crystal  space group  case  experiment  functional  remark  result
SnAg  P63/mmc  -  -  r²SCAN-L  -  density of states within about 0.4 eV of the Fermi level 0.391 states/eV per atom
trigonal yttrium hafnium nitride Y2HfN3  P-3m1, no. 164  substitutional Ta on the Hf site (TaHf), site fraction 1/4  -  DFT-r2SCAN  -  density of states within about 0.4 eV of the Fermi level 0.216 states/eV per atom
VCo4Al5  P4/mmm  (110) surface, 4.0 Å film  -  DFT-PBEsol  -  density of states within about 0.2 eV of the Fermi level 1.234 states/eV per atom
tetragonal MgRhZn intermetallic  I4mm, no. 107  -  -  DFT-HSE06  -  density of states within about 0.4 eV of the Fermi level 0.220 states/eV per atom
rhombohedral Sc4RhPd2Ga intermetallic  R-3m, no. 166  (10-10) surface plane, 4.0 Å thick  -  r²SCAN+SOC  -  theoretical band gap 0.0 eV
(100)-oriented orthorhombic barium calcium cadmium antimonide BaCaCdSb2 surface  Cmc2_1, no. 36  4.7 Å thick  -  r²SCAN+D3(BJ)-ATM  -  electron affinity 2.9 eV
Rh2In3  P-3m1  -  -  DFT-PBEsol  -  density of states within about 0.2 eV of the Fermi level 0.643 states/eV per atom; shear modulus (Hill average) 48.23 GPa; Young's modulus (Hill average) 129.0 GPa; elastic constant C11 197.4 GPa; elastic constant C12 101.1 GPa; elastic constant C13 86.29 GPa
(010)-oriented monoclinic AuAsTe surface  Cm, no. 8  4.0 Å thick  -  DFT-PBEsol  -  surface energy 0.4 J/m2
La2Rh3Au  R-3m  neutral Au vacancy, 24-atom cell  -  DFT-r2SCAN  -  density of states within about 0.4 eV of the Fermi level 0.656 states/eV per atom
monoclinic ScBr2I  C2/m, no. 12  free-standing 2D crystal, 2 layers thick  -  PET-OMat-S+D3(BJ) (machine-learned potential)  -  cleavage energy 0.2 J/m2
SnGe2Si4  Imm2  neutral Ge-on-Sn antisite (next to 2 Ge and 2 Si), 28-atom cell, from the pure elements  -  optB88-vdW  doubtful: it includes the strain energy of another functional's geometry  defect formation energy -0.5 eV
UPt  R-3m  (11-20) surface, 5.7 Å film  bulk UPt (phase not stated): band gap = 0 eV (a metal, no gap)  DFT-HSE06  -  theoretical band gap 0.0 eV
rhombohedral Y8Sb3PTe4  R-3m, no. 166  neutral Te-site vacancy (VTe) (site 1 of 2), 32-atom supercell, referenced to the pure elements  -  MS-PBEl  doubtful: it includes the strain energy of another functional's geometry  defect formation energy 3.7 eV
Sc3RhCo2Ge3  Amm2  (010) surface, 16.6 Å film  -  DFT-r2SCAN  -  surface energy 2.1 J/m2
monoclinic Ag6SiGeTe8  Pm, no. 6  -  -  DFT-PBEsol  -  volume 30 Å³/atom
tetragonal platinum telluride PtTe  P4_2/mmc, no. 131  -  PtTe (R-3m): band gap = 0 eV (a metal, no gap)  HISS  doubtful  theoretical band gap 0.4 eV
orthorhombic strontium bismuth oxide Sr5Bi3O  Fmmm, no. 69  neutral Sr-site vacancy (VSr) (site 3 of 3), periodic cell with 36 atoms  -  DFT-PBEsol  -  density of states within about 0.4 eV of the Fermi level 0.236 states/eV per atom
tetragonal Ca2PtZn3Ga4 intermetallic  P-4m2, no. 115  substitutional Na on the Ca site (NaCa), site fraction 1/8  -  DFT-r2SCAN  -  density of states within about 0.4 eV of the Fermi level 0.367 states/eV per atom
tetragonal VPd5Au2 intermetallic  I4/mmm, no. 139  neutral Pd-on-vanadium antisite defect (Pd_{V}), periodic cell with 32 atoms  -  DFT-r2SCAN  doubtful: a missing or small moment may come from starting with too little spin, or none  density of states within about 0.4 eV of the Fermi level 0.814 states/eV per atom
tetragonal Pt2AuGa2 intermetallic  P4/mbm, no. 127  (100) surface plane, 14.8 Å thick  -  r²SCAN+D3(BJ)-ATM  -  surface energy 1.5 J/m2
orthorhombic Ti3Ru3Ir2PtSn3  Imm2, no. 44  -  -  r²SCAN+D3(BJ)-ATM  -  density of states within about 0.4 eV of the Fermi level 0.320 states/eV per atom
(10-10)-oriented hexagonal hafnium nitride HfN surface  P6_3/mmc, no. 194  5.4 Å thick  -  DFT-PBEsol  -  surface energy 2.3 J/m2
monoclinic Zr3Ir2NiZnAl2  Cm, no. 8  substitutional Ti on the Zr site (TiZr) (site 1 of 2), site fraction 1/9  -  r²SCAN+SOC  doubtful: it includes the strain energy of another functional's geometry  substitution energy 0.4 eV
Pd3Cu5  Cmmm  neutral O interstitial, 32-atom cell  -  WC  -  density of states within about 0.4 eV of the Fermi level 0.525 states/eV per atom
tetragonal titanium molybdenum nitride TiMoN  P4/nmm, no. 129  substitutional Sb on the Mo site (SbMo), site fraction 1/8  -  DFT-PBEsol  -  density of states within about 0.4 eV of the Fermi level 0.597 states/eV per atom
In2Sb4Se4Te5  -  free-standing 2D crystal  -  DFT-r2SCAN  -  lattice constant a 4.142 Å; lattice constant b 11.19 Å; height between the outermost atoms 7.215 Å
monoclinic SnGeTe2  C2, no. 5  -  -  DFT-r2SCAN  -  lattice constant a 7.552 Å; lattice constant b 13.68 Å; lattice constant c 7.551 Å
orthorhombic NaAgN2O4  Fdd2, no. 43  neutral O-site vacancy (VO) (3-fold site), periodic cell with 32 atoms  -  DFT-r2SCAN  doubtful: two programs disagree under PBEsol  largest spin moment on one atom 0.773 μB
monoclinic Pt4Ni4Ge5Si3  Cm, no. 8  neutral Ge-site vacancy (VGe) (site 3 of 4), 32-atom supercell, referenced to the pure elements  -  PET-OMAD-S (machine-learned potential)  -  defect formation energy 1.3 eV
trigonal TiNbCAs  P-3m1, no. 164  -  -  PET-MAD-S 1.6 (machine-learned potential)  -  volume 14 Å³/atom
Fe3Al2Si3  P-1  -  band gap = 0.18 eV (polycrystal, Arrhenius plot of resistivity)  DD-PBE0  -  theoretical widest gap near the Fermi level 0.473 eV; theoretical gap between filled and empty levels 0.473 eV
orthorhombic Hf3Co4Ge2Si2  Immm, no. 71  -  -  r²SCAN+rVV10  -  density of states within about 0.4 eV of the Fermi level 0.586 states/eV per atom